DFT results

| Compound | Space group | System | Theory | Atomic volume [Å^3/atom] | measured |
|---|---|---|---|---|---|
| intermetallic AuAg | R$\bar{3}$m | - | EAM (force field) | 16.8 | - |
| hollandite KRu$_{4}$O$_{8}$ | - | -0.5% uniaxial strain along [001] | PET-OMat-S (machine-learned potential) | 12.2 | unstrained KRu4O8 (I4/m): volume 11.72 Å³/atom (diffraction) |
| zirconium vanadium oxide Zr$_{11}$VO$_{24}$ | Pmm2 | - | DFT-PBE | 11.4 | - |
| lithium silicide LiSi$_{2}$ | P$\bar{3}$m1 | - | WC | 18.3 | - |
| Cs4SnPb3Br12 | Im-3m | - | LAK | 42.2 | - |
| aluminum hafnium zirconium carbide Al$_{4}$HfZrC$_{5}$ | R3m | - | DFT-PBEsol | 11.8 | - |
| ordered Mg$_{0.5}$Zn$_{0.25}$Hg$_{0.25}$S$_{0.25}$Te$_{0.75}$ | Pmm2 | +0.5% biaxial strain in the (001) plane | MACE-MPA-0 (machine-learned potential) | 31.3 | - |
| ordered Sn$_{0.5}$Ge$_{0.5}$O$_{2}$ | P2$_{1}$/c | +1% biaxial strain in the (001) plane | DFT-PBE | 11.3 | - |
| tungsten molybdenum sulfide WMo$_{2}$S$_{6}$ | P3m1 | -1% uniaxial strain along [11-20] | PBE+D3(BJ) | 17.1 | - |
| GaAl$_{2}$BP$_{4}$ | Pmm2 | - | DFT (LDA) | 17.6 | - |
| 4H-carbon | - | - | DFT-PBEsol | 5.6 | C (Fd-3m): volume 5.67 Å³/atom (323 K, diffraction) |
| ordered ZnSe$_{0.4}$Te$_{0.6}$ | I$\bar{4}$m2 | - | PET-OMAD-S+D3(BJ) (machine-learned potential) | 24.8 | - |
| ScInAl2O6 | R3 | - | DFT-PBEsol | 10.0 | - |
| NbSnSi₄Ge₆ | No. 21 | - | DFT-PBE | 23.8 | - |
| Sr2ZrTiO6 | I4/m | +0.75% biaxial strain in the (100) plane | PET-MAD-S 1.6 (machine-learned potential) | 13.0 | - |
| ZrTi2N3 | Immm | - | DFT-PBE | 10.5 | - |
| yttrium gallium aluminum nitride YGa$_{3}$Al$_{2}$N$_{6}$ | Cm | - | rev-vdW-DF2 | 12.3 | - |
| 4H-copper | P6$_{3}$/mmc | +1% uniaxial strain along [11-20] | EAM (force field) | 12.1 | unstrained Cu (Fm-3m): volume 11.58 Å³/atom (diffraction) |
| tantalum rhenium molybdenum phosphide TaRe$_{2}$Mo$_{2}$P$_{5}$ | Amm2 | at 7.5 GPa | DFT-PBE | 14.2 | - |
| Mg4Zn3O7 | R-3m | - | rigid-ion Morse (force field) | 9.3 | - |
| palladium nickel silicide PdNiSi | P6$_{3}$/mmc | - | PET-OMat-S (machine-learned potential) | 12.7 | - |
| TaTi2PdSi4 | Pmmm | - | PET-OMAD-S (machine-learned potential) | 14.5 | - |
| matlockite PbFCl | - | at 4 GPa | DFT-PBEsol | 18.7 | PbFCl (P4/nmm) at ambient pressure: volume 20.31 Å³/atom (diffraction) |
| ordered In$_{0.5}$Al$_{0.5}$P$_{0.5}$Sb$_{0.5}$ | R3m | - | PET-MAD-S 1.6 (machine-learned potential) | 27.2 | - |
| ordered YTa$_{0.5}$Nb$_{0.5}$O$_{4}$ | P2 | - | DFT (LDA) | 11.7 | - |
| GST-124 (GeSb$_{2}$Te$_{4}$) | I$\bar{4}$m2 | at 1.5 GPa | DFT-r2SCAN | 30.8 | - |
| ordered HgS$_{0.2}$Te$_{0.8}$ | R3m | - | DFT-PBE | 34.8 | - |
| ordered In$_{0.5}$Sc$_{0.25}$Al$_{0.25}$N | R3m | +0.5% biaxial strain in the (0001) plane | SevenNet-0 (machine-learned potential) | 11.7 | - |
| ordered Ge$_{0.25}$Si$_{0.75}$O$_{2}$ | P3 | - | DFT-PBEsol | 16.2 | - |
| tungsten germanide WGe | P2$_{1}$3 | - | PET-OMat-S (machine-learned potential) | 15.7 | - |
| Sc2GaN3 | P-3m1 | - | SevenNet-l3i5 (machine-learned potential) | 10.9 | - |
| Ga2AlN3 | P3m1 | - | SevenNet-0 (machine-learned potential) | 11.4 | - |